- Ag1 Cr1 Rh6 (P4/mmm, No. 123): r2SCAN meta-GGA compression modulus 225 GPa
- Ba2 O8 Si3 (P2_1, No. 4), +0.75% (001) biaxial strain: rigid-ion Morse (force field) atomic volume 16 Å^3/atom [experiment: unstrained Ba2 O8 Si3 (P21): volume = 15.67 Å³/atom (diffraction)]
- C1 N4 Nb2 Ta3 (P3m1, No. 156): rVV10 theoretical band-gap energy 0.0 eV
- In1 Pt2 Sc3 (P4/mmm, No. 123): r2SCAN meta-GGA unit cell dimension a 3.330 angstrom, lattice constant c 10.52 angstrom, ρ 9.107 g/cm3, nearest-neighbor distance averaged over all atoms 2.877 angstrom